MgRhIn2 intermetallic [Fm-3m, cubic] by BEEF-vdW => heat of formation -0.15 eV atom⁻¹
HfPdPb intermetallic [P4mm, tetragonal] by r2SCAN+rVV10 => heat of formation -0.36 eV atom⁻¹
BaMgCu4 intermetallic [P6/mmm, hexagonal] by DFT-PBE => heat of formation -0.05 eV atom⁻¹
bismuth sulfoiodide (BiSI) [P3m1, trigonal] by r2SCAN+rVV10 => heat of formation -0.46 eV atom⁻¹ [experiment: BiSI (Pnma): formation enthalpy = -121.7 kJ/mol (powder, 298 K, EMF of concentration cells)]